According to RPBE ΔSCF on r2SCAN+rVV10 geometries, a Cl atom (in Cl3Hf; bonded to Hf, and to Mo of the surface) of reacted HfCl4 (split into Cl3Hf (on Mo and O) and Cl (on Mo)) on Mo(110) with half a monolayer of O adsorbed at three-fold hollows in a (2×1) pattern (adsorbed at a surface density of 0.89 × 10¹⁴ per cm²) (remark: not checked against measurements; other products may be lower) has a ΔBE(Cl 2p3/2) vs. Cl bonded to Hf in HfCl4(g) (adsorbate-free surface work function Φ added) of -2.06 eV.

At the RPBE//rev-vdW-DF2 level, PF3* on CO-precovered Ir(111), 5.6 CO nm⁻² (1.61 nm² of surface per periodic cell) (remark: the same calculation in rev-vdW-DF2 missed its lab check on clean surfaces) shows an adsorbate binding energy (negative = attractive) of -1.01 eV.

According to rev-vdW-DF2, the (011) surface of IrSi (Pnma) (outer planes as cut: Si2/Si2/Ir2/Ir2 at depths of 0.0/1.1/1.9/2.1 Å, axes: 5.6 × 3.3 × 6.3 Å) (remark: not checked against measurements) has a work function φ of 4.7 eV. Experiment gives IrSi (Pnma) a work function of 5.08 eV (photoemission in UHV).

At the r2SCAN+rVV10 level, the reaction B-N + NH3 → B-NH2 + H-N of one molecule with one B-N bond in amorphous sp²-BN (single site chosen for a low-energy TS and product: bond length 1.51 Å, B under attack bound to 3 N, departing N bound to 3 B with angles of 105° and 135° to that bond) (remark: barely checked against measurements; the glass is a bond-switching model; probably about 0.2 eV too low, to judge by coupled cluster on molecules; the highest of 2 saddles) shows a ΔE‡ (relative to the separated gas molecule and glass) of -0.64 eV.

At the r2SCAN+rVV10 level, (Y,Ta)-codoped HfO2 in the non-polar Pbcn phase, with Y on 6.25% and Ta on 6.25% of cation sites (σ = 0, single SQS configuration, Hf28Y2Ta2O64) (remark: not checked against measurements) shows a total energy relative to the ferroelectric orthorhombic phase (Pca21) of 60.9 meV per formula unit.

At the transition-state theory on rev-vdW-DF2//r2SCAN+rVV10 level, MoCl5 adsorbed on bare a-Al2O3 (cell footprint 1.11 nm²) (remark: this method missed its lab check on desorption; one patch of a glass that a learned potential made; the adsorbed molecule has a nearly broken bond) shows an Arrhenius activation energy of molecular desorption at 250 °C of 2.40 eV, a log10 of the molecular desorption rate constant in s⁻¹ at 150 °C of -10.6, a log10 of the molecular desorption rate constant in s⁻¹ at 250 °C of -5.1, a log10 of the molecular desorption rate constant in s⁻¹ at 350 °C of -1.4 and a log10 of the molecular desorption rate constant in s⁻¹ at 450 °C of 1.2.

At the r2SCAN ΔSCF level, an O atom (neighbours Zn at 1.95 Å (which has 4 O), Zn at 1.97 Å (4 O), In at 2.14 Å (6 O), In at 2.28 Å (6 O)) in am-InGaZnO4 (undefected host, quenched structure no. 2) (remark: not checked against measurements; a learned potential made the glass) shows an O 1s binding energy relative to the average for oxygen in the defect-free film of -0.42 eV.

At the ωB97M-V//ωB97X-D3(BJ) level, the gas-phase reaction MoF5(SH)⁻ → MoF4(SH) + F⁻ (remark: not checked against measurements) shows a dissociation energy at 0 K of 3.82 eV.

At the r2SCAN+rVV10 level, a free-standing (101) film of 5 cation layers cut from tetragonal (P42/nmc) HfO2 (indexed on a 3.6 × 3.6 × 5.2 Å cell, with 2 × (O replaced by 2 F) on each face per 45 Å² cell) (remark: not checked against measurements; it may have no barrier to the lower form; only metastable) shows an average surface M–O_3c bond length of 2.12 angstrom, an average Bader charge of surface O_3c of -1.31 e, an average surface M–O_4c bond length of 2.24 angstrom and an average Bader charge of surface O_4c of -1.34 e.

At the LAK on r2SCAN geometries level, a Zn atom (bonded to 4 O at 1.94 to 2.02 Å) in amorphous In-Ga-Zn-O (In:Ga:Zn = 3:1:2) (undefected host, quenched structure no. 5) (remark: such values missed their lab check; a learned potential made the glass) shows a ⁶⁷Zn quadrupole coupling C_Q (eQV_zz/h) of 24.6 MHz.

According to r2SCAN, a free-standing 0.76 nm thick (100) film of Rh (Fm-3m) (4 atomic layers) (remark: not checked against measurements; magnetic here, unlike the bulk, perhaps spuriously) has a per-atom excess energy E_exc vs. bulk (0 K) of 0.600 eV per atom and a surface excess energy based on nominal area at 0 K of 2.66 J/m^2.

According to DD-PBE0 on r2SCAN geometries, Ba interstitial in a-Si3N4 (E_F halfway between the valence and conduction band edges) (remark: not checked against measurements; a learned potential made the glass; no lower charge was tried; the guest binds to a flaw of the glass in some cells) has a ground-state charge state of 0.00 e.